{"formula": "1T-titanium diselenide", "sg": "No. 164", "case": "neutral Ti vacancy, supercell of 27 atoms", "xc": "DFT-LDA", "density of states within about 0.4 eV of the Fermi energy [states/eV per atom]": 0.395}
{"formula": "HfW₅N₆", "sg": "No. 162", "case": "neutral W vacancy (site 3 of 3), 36-atom cell, chemical potentials of the pure elements", "xc": "PET-OMAD-S (machine-learned potential)", "E_f [eV]": -0.50}
{"formula": "CdZnSe₂", "sg": "No. 156", "experiment": "CdZnSe2 (alloy, F-43m): band gap = 2.1 eV (experimental value quoted from Adachi's 2009 compilation)", "xc": "HSE06@PBE", "calculated minimum vertical band gap [eV]": 1.638}
{"formula": "NaSn₂", "sg": "No. 69", "case": "(100) surface, 7.0 Å thick layer", "xc": "DFT (PBEsol)", "remark": "doubtful", "density of states within about 0.2 eV of the Fermi energy [states/eV per atom]": 0.490}
{"formula": "rock salt lead selenide", "sg": "No. 225", "case": "(110) surface, 6.6 Å thick layer", "xc": "SevenNet-0 (machine-learned potential)", "surface energy σ [J m⁻²]": 0.42}
{"formula": "BiSb₅Se₆Te₃", "case": "sheet", "xc": "DFT (PBEsol)", "calculated energy gap [eV]": 0.73}
{"formula": "WTiC₂", "sg": "No. 187", "xc": "DFT (PBEsol)", "cell volume per atom [Å³/atom]": 11.8}
{"formula": "HfNb₂", "sg": "No. 164", "case": "(112̄0) surface, 9.4 Å thick layer", "xc": "DFT (PBE)", "work function Φ [eV]": 4.73}
{"formula": "MgZn₃O₄", "sg": "No. 215", "experiment": "Mg0.25Zn0.75O (alloy, wurtzite, P63mc): band gap = 3.8 eV (film, 300 K, optical absorption)", "xc": "GW (G0W0@PBE)", "calculated energy gap [eV]": 2.27}
{"formula": "InVP₂I₂", "sg": "No. 187", "case": "Cl atom occupying an I lattice site, 1 out of 8", "xc": "MACE-MPA-0 (machine-learned potential)", "remark": "doubtful: it includes the strain energy of another functional's geometry", "substitutional energy [eV]": -0.85}
{"formula": "ScAlN₂", "sg": "No. 123", "case": "(110) surface, 12.8 Å thick layer", "xc": "DFT (PBE)", "remark": "doubtful: it includes the strain energy of another functional's geometry", "surface energy σ [J m⁻²]": 0.88}
{"formula": "InCu₃O₂", "sg": "No. 166", "case": "(0001) surface, 13.0 Å thick layer", "xc": "MACE-MPA-0 (machine-learned potential)", "surface energy σ [J m⁻²]": 0.06}
{"formula": "Al4P3As", "sg": "R3m", "case": "(11-20) surface, 7.9 Å film", "xc": "HSE06+D3(BJ)", "electron affinity (EA) [eV]": 4.07}
{"formula": "TiMoS₂Te₂", "sg": "No. 187", "xc": "PBE+D3(BJ)", "density of states within about 0.4 eV of the Fermi energy [states/eV per atom]": 0.607, "near-E_F spin polarization [%]": 10.95, "maximum spin magnetic moment on a single atom [Bohr magnetons]": 0.204}
{"formula": "WMo", "sg": "No. 65", "case": "(010) surface, 13.5 Å thick layer", "xc": "DFT (PBE)", "density of states within about 0.2 eV of the Fermi energy [states/eV per atom]": 0.686}
{"formula": "Sn4S5Se3", "sg": "Cm", "case": "neutral Se vacancy (site 2 of 3), 24-atom cell", "experiment": "undoped SnS1.25Se0.75 (alloy, P-3m1): optical gap = 1.71 eV (300 K, piezoreflectance)", "xc": "hybrid DFT (HSE06)", "calculated widest band gap in the vicinity of the Fermi level [eV]": 1.084, "calculated electronic gap between occupied and empty levels [eV]": 1.084}
{"formula": "TiNiGe₂", "sg": "No. 31", "xc": "DFT (r2SCAN)", "cell length a [Å]": 3.859, "b lattice parameter [Å]": 5.920, "lattice constant c [Å]": 5.159, "density [g/cm^3]": 7.094, "mean nearest-neighbour distance [Å]": 2.439, "min. internuclear distance [Å]": 2.396}
{"formula": "CdHgZn₂S₄", "sg": "No. 8", "xc": "PET-MAD-S 1.6 (machine-learned potential)", "VRH shear modulus G [GPa]": 21.03, "polycrystalline Young's modulus (Hill) [GPa]": 56.83, "VRH Poisson's ratio": 0.351, "longitudinal sound speed in the polycrystalline material [km s⁻¹]": 4.172, "polycrystalline shear wave velocity [km s⁻¹]": 1.997, "Debye temperature derived from elastic moduli [K]": 236.8}
{"formula": "Hg₂SeTe", "sg": "No. 160", "case": "(112̄0) surface, 11.2 Å thick layer", "xc": "HSEsol", "calculated minimum vertical band gap [eV]": 0.887}
{"formula": "NaPb3", "sg": "Pm-3m", "case": "(111) surface, 14.0 Å film", "xc": "PET-OMAD-S (machine-learned potential)", "surface energy σ [J m⁻²]": 0.32}
{"formula": "Cd5S2SeTe2", "sg": "R3m", "case": "(11-20) surface, 6.5 Å film", "xc": "DFT (PBEsol)", "surface energy σ [J m⁻²]": 0.31}
{"formula": "zinc blende indium phosphide", "case": "(110) surface, 4.2 Å thick layer", "experiment": "surface energy = 0.86 J/m² (single crystal, (110) face, indentation bend fracture)", "xc": "DFT (PBE)", "surface energy σ [J m⁻²]": 0.47}
{"formula": "Ga₂Al₂Sb₃As", "sg": "No. 6", "xc": "PET-OMAD-S (machine-learned potential)", "longitudinal sound speed in the polycrystalline material [km s⁻¹]": 4.348, "polycrystalline shear wave velocity [km s⁻¹]": 2.464, "Debye temperature derived from elastic moduli [K]": 271.3}
{"formula": "BiSbTe₃", "sg": "No. 160", "case": "sheet, number of layers: 1", "xc": "DFT (PBEsol)", "remark": "doubtful: it includes the strain energy of another functional's geometry", "formation enthalpy [eV atom⁻¹]": -0.12}